Simulation summary

| Crystal | Symmetry | Method | Result | experiment |
|---|---|---|---|---|
| Mg4HfPd15 | P4/mmm | PBEsol+DMFT at 600 K with a fixed double counting, paramagnetic | DMFT spectral gap in the paramagnetic state 0.0 eV; mass enhancement m*/m from DFT+DMFT 1.04; γ per formula unit (DMFT) 25.9 mJ/(mol K²); maximum instantaneous local moment along a single axis (DMFT) 0.72 μ_B; largest long-lived local moment of the paramagnet along a single axis from dynamical mean-field theory 0.05 μ_B | - |
| SiO2 | P6222 | HSE06 | calculated smallest direct gap 7.70 eV; density 2.43 g/cm³; energy above the convex hull of competing phases 12 meV/atom | density = 2.533 g/cm³ (β-quartz); SiO2 (P42/mnm): optical gap = 8.75 eV (single crystal, 290 K, optical absorption threshold) |
| YCu3O3 | Pnna | HSE06 | calculated band-gap energy 3.0 eV | - |
| YSi2N3 | Ima2 | r²SCAN | density 4.07 g/cm³; energy above the convex hull of competing phases 76 meV/atom; E_coh per atom 6.01 eV atom⁻¹ | - |